DFT results

## BiSeI (bismuth selenoiodide) in Pnma
r²SCAN+rVV10 results
formation energy from the elements: -0.49 eV/atom
experiment: formation enthalpy = -103 kJ/mol (at 298 K, by electromotive force measurements)

## ScRh₃ in Pm3̄m
PET-OMat (a learned potential that was trained on PBE), at its own relaxed structure and not DFT's results
formation energy from the elements: -0.59 eV/atom
experiment: formation enthalpy = -206.8 kJ/mol, or -0.5358 eV/atom (powder, direct synthesis calorimetry)